Computed values

La3Zn2Sn2 [Immm]; PBEsol; formation energy: -0.6 eV/atom
C12H12N2Te2 [P-1], -1.2% uniaxial strain along [001]; HSE06+D3(BJ); theoretical band gap: 2.2 eV
SrNiRuSn2 [P4/nmm]; r2SCAN; volume: 22 Å³/atom
MgAgAlTe3 [Cm]; evGW0@PBEsol; theoretical band gap: 1.8 eV
NaBrF [I4/mmm]; SevenNet-0 (machine-learned potential); formation energy: -1.8 eV/atom
tetragonal Pt2Si, +1% uniaxial strain along [110]; LDA; density of states within about 0.2 eV of the Fermi level: 0.270 states/eV per atom; mean Fermi velocity: 9.817 10⁵ m/s
HfGaS2 [R-3m]; PBEsol; volume: 22 Å³/atom
rhombohedral NaO6ScTi2 [No. 146], on the lattice of NaScPb2O6; SevenNet-l3i5+D3(BJ) (machine-learned potential); elastic constant C11: 29.66 GPa; elastic constant C12: 104.2 GPa; elastic constant C13: -28.52 GPa; elastic constant C33: 68.65 GPa; elastic constant C44: -22.32 GPa
cubic BCo6Hf2 [No. 225], -1.5% biaxial strain in the (001) plane; SCAN; magnetic moment: 0.3 μB/atom
tetragonal FeTaTi2 [No. 139]; PET-OMat-S (machine-learned potential); lowest optical phonon at the zone centre (negative if imaginary): 103.9 cm⁻¹
triclinic C6H12AgN2O8 [No. 2]; OFR2; density of states within about 0.4 eV of the Fermi level: 0.097 states/eV per atom
orthorhombic O2Se [No. 26], -0.75% biaxial strain in the (100) plane; HSE06+D3; theoretical band gap: 5.2 eV
KMnC3N3 [Fm-3m]; SevenNet-0 (machine-learned potential); volume: 16 Å³/atom [observed: KMnC3N3 (P21/c): volume 16.45 Å³/atom (293 K, diffraction)]
rhombohedral Bi [No. 166]; r2SCAN+rVV10 (remark: doubtful: the k-mesh, or the interpolation on it, may be too coarse); density of states within about 0.2 eV of the Fermi level: 0.074 states/eV per atom
triclinic C8H6As2O2Te4 [No. 2], at 1.5 GPa; BEEF-vdW (remark: doubtful: the cell isn't fully relaxed); density of states within about 0.4 eV of the Fermi level: 0.142 states/eV per atom
cubic Fe2GaTi [No. 225], +1.5% biaxial strain in the (001) plane; LDA (VWN); mean Fermi velocity: 1.759 10⁵ m/s; spin polarisation near the Fermi level: -76.58 %; largest spin moment on one atom: 0.630 μB
tetragonal Fe5GeNb4 [No. 123]; MACE-MPA-0 (machine-learned potential) (remark: without LO-TO splitting); highest zone-center phonon: 238 cm-1
AgGaSe2 [P3m1]; r2SCAN; density: 6.360 g/cm³; mean distance to the nearest neighbour: 2.578 Å; lattice constant a: 3.768 Å; lattice constant c: 7.127 Å; mean distance from the Se site to its first shell of neighbours: 2.649 Å [observed: AgGaSe2 (I-42d): density 5.71 g/cm³ (single crystal)]
orthorhombic Au6Hf3TiZr2 [No. 35]; PET-MAD-S 1.6 (machine-learned potential) (remark: without LO-TO splitting); highest zone-center phonon: 228 cm-1
orthorhombic Ir2O8RuW [No. 35]; r2SCAN; density of states within about 0.4 eV of the Fermi level: 0.445 states/eV per atom
cubic H6PdRb2 [No. 225], -1% biaxial strain in the (001) plane; PBEsol; volume: 17 Å³/atom
hexagonal KSe2V [No. 194], on the lattice of KNbSe2; PBEsol; shear modulus (Hill average): 33.19 GPa; Young's modulus (Hill average): 79.83 GPa; elastic constant C11: 90.07 GPa; elastic constant C12: 27.64 GPa; elastic constant C13: 15.01 GPa
rhombohedral F6SnSr [No. 148]; r2SCANh; theoretical band gap: 7.7 eV
rhombohedral Cl6SiZn [No. 148]; LDA; electron effective mass: 0.51 m_e
hexagonal CrMoP2 [No. 187], P-6m2 order with 19% unlike pairs; PBEsol+DMFT; largest lasting moment of a d shell in the paramagnet: 0.393 μB; largest instantaneous moment of a d shell: 1.969 μB; mass enhancement of the quasiparticles: 1.306
orthorhombic AsPSn2 [No. 38]; r2SCAN; density of states within about 0.4 eV of the Fermi level: 0.249 states/eV per atom
HfTiS4 [I-4]; GW (G0W0@PBE); theoretical smallest direct gap: 3.380 eV
trigonal MoS2SnTe2 [No. 164]; LDA; volume: 22 Å³/atom
monoclinic AuLaO2 [No. 13]; MACE-MPA-0+D3(BJ) (machine-learned potential); volume: 18 Å³/atom
monoclinic Al7Ti3 [No. 12], -1.2% biaxial strain in the (001) plane; PBEsol; density of states within about 0.2 eV of the Fermi level: 0.477 states/eV per atom; energy relative to the unstrained cell: 3.986 meV/atom; mean in-plane stress, positive in tension: -3.077 GPa
hexagonal As2Cs5K [No. 187]; r2SCAN; formation energy: -0.4 eV/atom
orthorhombic Br9C7N [No. 43]; rVV10; volume: 23 Å³/atom